DFT results

Task: estimate the MACE-MPA-0 (machine-learned potential) result for the Y_Zn (q = 0) defect in Y2CoZn [P4/mmm] (32-atom cell, from the pure elements).
Answer: defect formation enthalpy ΔHf 1.95 eV

Q: What does HISS give for a two-dimensional crystal of Hf3SnSe8 [P2/m] (1 layer)?
A: The conduction band minimum below the vacuum level is 5.72 eV.

Task: estimate the r²SCAN result for CuAl3P2Se2 [P-4m2].
Answer: unit cell dimension a 3.892 Å and unit cell dimension c 11.12 Å

Q: What does HISS give for CrGaSe3 [P-1]?
A: The calculated largest gap near EF is 1.680 eV, the calculated energy separation between the highest filled and lowest empty states is 1.680 eV and the maximum local spin moment is 3.186 Bohr magnetons.

Task: estimate the WC result for a (110)-oriented surface of TiNi2Al [Fm-3m] (8.2 Å film) (remark: doubtful: it includes the strain energy of another functional's geometry).
Answer: surface energy γ 2.02 J m-2

Task: estimate the GGA-PBEsol result for a (110)-oriented surface of CrRu5Al4 [P4/mmm] (4.2 Å film).
Answer: net spin moment 0.12 μB per atom

Q: What does MS-B86bl give for the Re_Si defect in Cr3Si-type trimolybdenum silicide (1 in 8) (remark: doubtful: it includes the strain energy of another functional's geometry)?
A: The ΔE_sub is 2.05 eV.

Q: What does LDA give for the (11-20) surface of Ru5Pt [P-6m2] (4.1 Å film)?
A: The vacuum work function is 4.75 eV.

Experiment gives Bi2Se2Te (alloy, R-3m) a band gap of 0.25 eV (ARPES at 10-80 K).
Q: What does HSE give for skippenite (Bi2Se2Te) [R-3m]?
A: The calculated largest gap near EF is 1.225 eV and the calculated energy separation between the highest filled and lowest empty states is 1.225 eV.

Task: estimate the r²SCAN+D3(BJ)+SOC result for a (001)-oriented surface of Y4Ga2N [I4/mmm] (14.8 Å film).
Answer: vacuum work function 2.87 eV

Q: What does BEEF-vdW give for the Rh_Ir defect in Sr3CoIrO6 [R-3c] (1 in 4)?
A: The mean density of states in a window of roughly ±0.4 eV centred on EF is 0.486 states/eV per atom, the spin polarization near EF is -58.13 %, the total spin magnetic moment of the cell is 15.98 Bohr magnetons and the maximum local spin moment is 2.643 Bohr magnetons.

Task: estimate the GGA-PBEsol result for Ta4CrMn [Amm2].
Answer: average volume per atom 15.3 Å³ per atom